DFT results

## ZnMg5O6 [P2/m, monoclinic]
HSE06 hybrid DFT results
theoretical min. direct gap: 5.365 eV

## SnGeSi2O8 [Cmm2], -2% uniaxial strain along [100]
HSE06@PBE results
theoretical min. direct gap: 4.113 eV

## PtSnS3Se, 2D sheet
HSE03 results
theoretical min. direct gap: 2.246 eV

## ZrBaO3 [P4mm, tetragonal], pressurized to 8 GPa
DFT-LDA results
theoretical min. direct gap: 3.348 eV
experimental value: ZrBaO3 (cubic perovskite, Pm-3m) at ambient pressure: smallest direct gap = 4.86 eV (UV-visible transmittance)